First-principles data

| Crystal | Space group | System | Theory | Result | lab value |
|---|---|---|---|---|---|
| Y₂ZnGeO₆ | Fddd | - | DFT-r2SCAN | calculated smallest direct gap 2.90 eV | - |
| NaLiS | P4/nmm | - | r2SCANh | calculated smallest direct gap 4.47 eV; calculated density 1.98 g/cm^3; decomposition energy (negative if stable) -11 meV atom⁻¹ | - |
| Al₂ZrO₅ | C2/c | - | DFT-HSE06 | calculated smallest direct gap 5.33 eV; calculated band gap in the presence of spin-orbit coupling 5.10 eV | - |
| TiO₂(H) | - | - | DFT-r2SCAN | calculated smallest direct gap 3.08 eV | TiO2 (anatase, I41/amd): smallest direct gap = 3.5 eV |
| Y₃AlN₄ | Cmc2₁ | - | DFT-r2SCAN | calculated smallest direct gap 1.68 eV | - |
| BeSi₂Sb₂ | P1 | - | r2SCAN+rVV10 | calculated smallest direct gap 1.36 eV | - |
| BaS2 | C2/c | - | HSEsol | calculated smallest direct gap 2.67 eV; calculated band gap in the presence of spin-orbit coupling 2.62 eV; calculated density 3.91 g/cm^3; decomposition energy (negative if stable) -13 meV atom⁻¹ | density = 3.84 g/cm³ (YbS2 type, single crystal, X-ray density, X-ray diffraction); BaS2 (C2/c): band gap = 2.7 eV (film, 295 K, optical transmission) |
| Ni₅O₆ | C2/m | - | r2SCAN+U | calculated smallest direct gap 0.67 eV | - |
| Te₂S₄ | C2/m | - | DFT-HSE06 | calculated smallest direct gap 2.20 eV | - |
| LaInSe3 | Pnma | - | r2SCAN+rVV10 | calculated smallest direct gap 0.95 eV | - |
| Cs₄VS₅ | C2/m | - | DFT-HSE06 | calculated smallest direct gap 2.26 eV; calculated band gap in the presence of spin-orbit coupling 2.22 eV | - |
| CeYPaO₆ | Cmmm | - | DFT-r2SCAN | calculated smallest direct gap 2.17 eV | - |
| BiGaO₃ | R3c | - | DFT-HSE06 | calculated smallest direct gap 4.46 eV | - |
| Ca₂TiF₆ | I4/mmm | - | r2SCAN+U | calculated smallest direct gap 2.85 eV | - |
| SbS₂ | C2/m | NM calculation | r2SCAN+rVV10 | calculated smallest direct gap 0.27 eV | - |
| Li2C2O4·10H2O | P-1 | - | DFT-HSE06 | calculated smallest direct gap 5.54 eV | - |
| MnAl₂Sn | P4₂/mnm | NM calculation | DFT-r2SCAN | calculated smallest direct gap 0.47 eV | - |
| Sr2As3O9I | P-3 | - | DFT-HSE06 | calculated smallest direct gap 3.84 eV | - |
| BaV13O18 | R-3 | - | DFT-HSE06 | calculated smallest direct gap 1.72 eV; calculated density 5.31 g/cm^3; decomposition energy (negative if stable) 3 meV atom⁻¹ | - |
| Ge₂SiO₆ | I-42d | - | DFT-HSE06 | calculated smallest direct gap 6.39 eV; calculated density 3.11 g/cm^3; decomposition energy (negative if stable) 16 meV atom⁻¹ | - |
| Zn2SiO4 | I-42d | - | DFT-HSE06 | calculated smallest direct gap 4.76 eV; calculated density 4.63 g/cm^3; decomposition energy (negative if stable) 26 meV atom⁻¹ | Zn2SiO4 (willemite, R-3): band gap = 5.4 eV, density = 3.9 g/cm³ |
| Ni(SCN)₂ | C2/m | - | DFT-HSE06 | calculated smallest direct gap 3.29 eV | - |
| Al₂VO₄ | P4₁22 | - | DFT-HSE06 | calculated smallest direct gap 3.17 eV; calculated density 4.22 g/cm^3; decomposition energy (negative if stable) 3 meV atom⁻¹ | - |
| LiMg₂MnN₄ | Pmn2₁ | - | r2SCANh | calculated smallest direct gap 1.89 eV; calculated density 2.98 g/cm^3; decomposition energy (negative if stable) 308 meV atom⁻¹ | - |